DFT results

- YAl₇N₈ (space group P4/mmm, tetragonal), under an applied pressure of 4.5 GPa: DFT (PBEsol) lattice constant a 2.994 Å, lattice constant c 16.34 Å, density 4.417 g/cm³, mean distance to the nearest neighbour 1.973 Å, shortest distance from Al to its first shell of neighbours 1.946 Å, longest distance from Al to its first shell of neighbours 2.300 Å
- PbBi₂V₂O₉ (space group Cmc2₁, orthorhombic): PBE+U lattice constant a 23.82 Å, lattice constant b 5.598 Å, lattice constant c 5.725 Å
- GeBiGaTe₄ (space group R3m, rhombohedral): rev-vdW-DF2 lattice constant a 4.227 Å, lattice constant c 40.22 Å, density 6.899 g/cm³, mean distance to the nearest neighbour 2.941 Å, shortest distance from Bi to its first shell of neighbours 3.054 Å, longest distance from Bi to its first shell of neighbours 3.268 Å
- ZrGa₈ (space group I4/mmm, tetragonal): DFT (PBE) lattice constant a 9.139 Å, lattice constant c 3.942 Å, density 6.548 g/cm³, mean distance to the nearest neighbour 2.900 Å
- CdZnSSe (space group Pmm2, orthorhombic), (001) plane strained biaxially by +1.6%: DFT (PBE) lattice constant a 4.140 Å, lattice constant b 4.190 Å, lattice constant c 5.766 Å, density 4.795 g/cm³, mean distance to the nearest neighbour 2.475 Å, shortest distance from S to its first shell of neighbours 2.413 Å
- PtPdGeSi (space group P2₁/m, monoclinic), (001) plane strained biaxially by -0.5%: DFT (PBE) lattice constant a 5.714 Å, lattice constant b 3.595 Å, lattice constant c 6.209 Å, density 10.47 g/cm³, mean distance to the nearest neighbour 2.466 Å, shortest distance from Ge to its first shell of neighbours 2.547 Å
- BiCoS₃ (space group P4mm, tetragonal), uniaxial [001] strain of +1%: DFT (PBEsol) lattice constant a 4.043 Å, density 6.231 g/cm³, mean distance to the nearest neighbour 2.302 Å, shortest distance from Bi to its first shell of neighbours 2.821 Å, longest distance from Bi to its first shell of neighbours 3.024 Å, mean transverse strain -0.441 %
- VPtNi (space group Imm2, orthorhombic), (010) plane strained biaxially by -1.2%: DFT (PBE) lattice constant a 2.656 Å, lattice constant b 3.716 Å, lattice constant c 7.925 Å, density 12.94 g/cm³, mean distance to the nearest neighbour 2.612 Å, shortest distance from Ni to its first shell of neighbours 2.612 Å
- HfZrNbN₃ (space group I4mm, tetragonal), (001) plane strained biaxially by -0.8%: DFT (PBEsol) lattice constant a 3.138 Å, lattice constant c 13.51 Å, density 10.10 g/cm³, mean distance to the nearest neighbour 2.194 Å, shortest distance from N to its first shell of neighbours 2.149 Å, longest distance from N to its first shell of neighbours 2.353 Å
- Li₂ZnTiH₈ (space group P-1, triclinic), uniaxial [001] strain of +1.5%: DFT (PBEsol) lattice constant a 5.310 Å, lattice constant b 5.715 Å, lattice constant c 7.353 Å, density 2.260 g/cm³, mean distance to the nearest neighbour 1.751 Å, shortest distance from H to its first shell of neighbours 1.575 Å
- Zr₃MnNi₂Si₆ (space group Immm, orthorhombic): DFT (PBE) lattice constant a 5.176 Å, lattice constant b 7.801 Å, lattice constant c 17.18 Å
- TlBiS₂ (space group R-3m, rhombohedral): DFT (PBEsol) lattice constant a 4.084 Å, lattice constant c 21.71 Å, density 7.584 g/cm³, mean distance to the nearest neighbour 2.904 Å, shortest distance from Bi to its first shell of neighbours 2.830 Å, longest distance from Bi to its first shell of neighbours 2.830 Å [experiment: a = 4.1, c = 21.9 Å (x-ray diffraction)]
- WMo₆ (space group R-3, rhombohedral), (0001) plane strained biaxially by -2%: DFT (PBEsol) lattice constant a 11.49 Å, lattice constant c 2.774 Å, density 11.92 g/cm³, mean distance to the nearest neighbour 2.671 Å, shortest distance from Mo to its first shell of neighbours 2.671 Å, longest distance from Mo to its first shell of neighbours 2.774 Å
- Hg₂Mg₃S₄Se (space group R3m, rhombohedral), (0001) plane strained biaxially by -2%: DFT (PBEsol) lattice constant a 4.034 Å, lattice constant c 50.87 Å, density 4.735 g/cm³, mean distance to the nearest neighbour 2.478 Å, shortest distance from Hg to its first shell of neighbours 2.502 Å, longest distance from Hg to its first shell of neighbours 2.607 Å
- CsTlAs₂F₁₂ (space group P-1, triclinic): DFT (PBE) lattice constant a 5.259 Å, lattice constant b 5.266 Å, lattice constant c 10.54 Å, density 4.170 g/cm³, mean distance to the nearest neighbour 1.947 Å, shortest distance from Tl to its first shell of neighbours 3.109 Å
- ZnS (space group P6₃mc, hexagonal): DFT (PBEsol) lattice constant a 3.786 Å, lattice constant c 43.30 Å, density 4.214 g/cm³, mean distance to the nearest neighbour 2.319 Å, shortest distance from Zn to its first shell of neighbours 2.318 Å, longest distance from Zn to its first shell of neighbours 2.323 Å [experiment: ZnS (phase not stated): density = 4100 kg/m³, or 4.1 g/cm³ (Ag-activated scintillator)]
- Fe7Pt8Ni (space group Cmmm), at 4 GPa: DFT (PBEsol) lattice constant a 10.69 Å, lattice constant b 14.71 Å, lattice constant c 2.669 Å, density 15.91 g/cm³, mean distance to the nearest neighbour 2.631 Å, shortest distance from Pt to its first shell of neighbours 2.628 Å
- VCrO₂F₂ (space group C2/c, monoclinic): PBE+U lattice constant a 11.99 Å, lattice constant b 5.089 Å, lattice constant c 5.694 Å, β of the conventional cell 90.70 °
- WMoO₄ (space group Cm, monoclinic), under an applied pressure of 3 GPa: PBE+D3(BJ) lattice constant a 9.746 Å, lattice constant b 2.815 Å, lattice constant c 4.875 Å, density 8.659 g/cm³, mean distance to the nearest neighbour 2.031 Å, shortest distance from Mo to its first shell of neighbours 2.040 Å
- ZrMoSe₂Te₂ (space group Cm, monoclinic), uniaxial [001] strain of -1%: PBE+D3(BJ) lattice constant a 14.46 Å, lattice constant b 3.215 Å, lattice constant c 6.274 Å, density 6.997 g/cm³, mean distance to the nearest neighbour 2.651 Å, shortest distance from Se to its first shell of neighbours 2.526 Å
- Y₆ScInN₈ (space group R-3m, rhombohedral): DFT (r2SCAN) lattice constant a 3.420 Å, lattice constant c 66.33 Å, density 5.969 g/cm³, mean distance to the nearest neighbour 2.401 Å
- Nb₅Ga₁₃ (space group Cmmm, orthorhombic), uniaxial [001] strain of -3%: DFT (PBE) lattice constant a 3.851 Å, lattice constant b 40.92 Å, lattice constant c 3.685 Å, density 7.840 g/cm³, mean distance to the nearest neighbour 2.667 Å, shortest distance from Ga to its first shell of neighbours 2.624 Å [experiment: Nb5Ga13 (Cmmm): a = 3.778, b = 40.335, c = 3.778 Å (diffraction, on the paper's own axes)]
- LaYRu₆Si₄ (space group Pmmm, orthorhombic), (010) plane strained biaxially by -3%: DFT (PBEsol) lattice constant a 3.512 Å, lattice constant b 5.701 Å, lattice constant c 9.293 Å, density 8.446 g/cm³, mean distance to the nearest neighbour 2.484 Å, shortest distance from Si to its first shell of neighbours 2.346 Å
- InGaSSe (space group P3m1, trigonal), (0001) plane strained biaxially by +3%: PBE+D3(BJ) lattice constant a 3.927 Å, lattice constant c 15.81 Å, density 4.647 g/cm³, mean distance to the nearest neighbour 2.530 Å, shortest distance from Se to its first shell of neighbours 2.520 Å, longest distance from Se to its first shell of neighbours 2.634 Å
- TaVO₅ (space group P2/m, monoclinic), under an applied pressure of 15 GPa: DFT (PBEsol) lattice constant a 6.126 Å, lattice constant b 3.499 Å, lattice constant c 7.299 Å, density 6.665 g/cm³, mean distance to the nearest neighbour 1.799 Å, shortest distance from O to its first shell of neighbours 1.662 Å
- ScZrRu₃Ni₃ (space group P-4m2, tetragonal), under an applied pressure of 5 GPa: DFT (PBEsol) lattice constant a 3.808 Å, lattice constant c 7.350 Å, density 9.588 g/cm³, mean distance to the nearest neighbour 2.626 Å, shortest distance from Ru to its first shell of neighbours 2.618 Å, longest distance from Ru to its first shell of neighbours 2.693 Å
- Sn₂CGe (space group R3m, rhombohedral): DFT (PBE) lattice constant a 3.971 Å, lattice constant c 20.13 Å, density 5.835 g/cm³, mean distance to the nearest neighbour 2.351 Å, shortest distance from Ge to its first shell of neighbours 2.578 Å, longest distance from Ge to its first shell of neighbours 2.688 Å
- FePtP (space group P-62m, hexagonal): DFT (PBE) lattice constant a 6.224 Å, lattice constant c 3.754 Å, density 11.15 g/cm³, mean distance to the nearest neighbour 2.316 Å
- Ru₂FeNi (space group C2/m, monoclinic), (001) plane strained biaxially by +1.2%: DFT (PBEsol) lattice constant a 8.526 Å, lattice constant b 2.623 Å, lattice constant c 4.482 Å, density 10.69 g/cm³, mean distance to the nearest neighbour 2.556 Å, shortest distance from Fe to its first shell of neighbours 2.552 Å
- GeBi₄Te₇ (space group P-3m1, trigonal): rVV10 lattice constant a 4.459 Å, lattice constant c 24.24 Å, density 7.169 g/cm³, mean distance to the nearest neighbour 3.122 Å [experiment: a = 4.348, c = 23.92 Å, density = 7.638 g/cm³ (trigonal, calculated from lattice parameters)]
- CdZnCl4, sheet: DFT (PBE) lattice constant a 3.754 Å, lattice constant b 12.99 Å, mean distance to the nearest neighbour 2.524 Å, height between the outermost atoms 2.996 Å, shortest distance from Cd to its first shell of neighbours 2.646 Å, longest distance from Cd to its first shell of neighbours 2.704 Å
- RhIrO₄ (space group Pmn2₁, orthorhombic), uniaxial [100] strain of +0.75%: DFT (PBEsol) lattice constant a 3.148 Å, lattice constant b 8.924 Å, lattice constant c 4.467 Å, density 9.503 g/cm³, mean distance to the nearest neighbour 1.943 Å, shortest distance from Rh to its first shell of neighbours 1.935 Å